DFT results

B1 LiH(001), thickness t = 16.1 Å
functional: PBE0@PBE
calculated band gap: 3.91 eV

orthorhombic CrVO4(110), thickness t = 9.2 Å
functional: DFT-PBE
calculated band gap: 0.20 eV
measured: bulk CrVO4 (orthorhombic CrVO4-type (phase III), Cmcm): band gap = 2.62 eV (powder, 300 K, optical absorption)

SiSeS [No. 24]
functional: DFT-PBE
calculated band gap: 2.51 eV

In2S3 [R-3c], (10-11) surface, 11.0 Å film
functional: PBE+D3
calculated band gap: 1.03 eV
measured: bulk In2S3 (beta, tetragonal, I41/amd): band gap = 2.0 eV (single crystal, optical absorption)

graphite (C) [P63/mmc], sheet, 2 layers
functional: HSEsol
calculated band gap: 0.00 eV
measured: C (P63/mmc): band gap = 0.0 eV (film, 1 layer, electrical transport in field-effect transistors)

ScGaP2O8 [No. 81]
functional: hybrid DFT (HSE06)
calculated band gap: 6.84 eV

Ru3Rh [No. 59]
functional: DFT-PBE
calculated band gap: 0.00 eV

CsTlClI(110) [No. 99], thickness t = 6.8 Å
functional: DFT-PBEsol
calculated band gap: 3.25 eV

ordered Sc0.75Al0.25N [No. 166]
functional: HSE03
calculated band gap: 1.03 eV

spinel CdGa2O4 [No. 227]
functional: DFT-PBE
calculated band gap: 1.61 eV
measured: band gap = 3.5 eV (powder, diffuse reflectance)

Rb4HCl3(110) [No. 123], thickness t = 6.5 Å
functional: HSE06@PBE
calculated band gap: 3.88 eV

SnSi2N4(010) [No. 11], thickness t = 4.6 Å
functional: DFT-PBEsol
remark: doubtful: the gap is so narrow that the bands may be crossed or inverted
calculated band gap: 0.10 eV

HfO2(100) [No. 137], thickness t = 7.1 Å
functional: HSE06@PBE
calculated band gap: 5.48 eV
measured: bulk HfO2 (phase not stated): band gap = 5.8 eV (approximate)

HfSnO4 [No. 30]
functional: DFT (LDA)
calculated band gap: 3.00 eV

NaSb(001) [No. 14], thickness t = 5.6 Å
functional: DFT-PBEsol
calculated band gap: 1.20 eV
measured: bulk NaSb (P21/c): band gap = 0.82 eV

YNbO4 [P2/c]
functional: HSE06@PBE
calculated band gap: 5.39 eV
measured: YNbO4 (C2/c): optical gap = 4.4 eV (luminescence excitation spectrum)

VOCl [No. 59]
functional: DFT-PBEsol
calculated band gap: 0.00 eV
measured: band gap = 2.0 eV (orthorhombic layered oxyhalide (FeOCl type), optical absorption)

CuAlTe2(110) [No. 122], thickness t = 4.2 Å
functional: DFT-PBE
calculated band gap: 1.82 eV
measured: bulk CuAlTe2 (I-42d): band gap = 2.06 eV (approximate)

K3AuGe4 [No. 59]
functional: WC
calculated band gap: 0.78 eV

InAlN2 [Pna21], (010) surface, 6.6 Å film
functional: DFT (r2SCAN)
calculated band gap: 1.67 eV
measured: Al0.5In0.5N (alloy, wurtzite, P63mc): optical gap = 2.56 eV (film, sputtered on sapphire, degenerate n-type 10^20-10^21 cm-3, Burstein-Moss shifted)

CdHg4S5 [Imm2], (100) surface, 4.2 Å film
functional: DFT-PBEsol
calculated band gap: 1.36 eV

wurtzite GaP(11-20), thickness t = 5.7 Å
functional: PBEsol+D3(BJ)
calculated band gap: 1.06 eV
measured: GaP (P63mc): band gap = 2.19 eV (nanostructure, film, 10 K, photoluminescence excitation)

LiOsO3 [R-3c], (11-20) surface, 5.1 Å film
functional: DFT-PBEsol
calculated band gap: 0.00 eV

Ni(111) [No. 225], thickness t = 12.2 Å
functional: WC
calculated band gap: 0.00 eV
measured: bulk Ni (Fm-3m): band gap = 0 eV (a metal, no gap)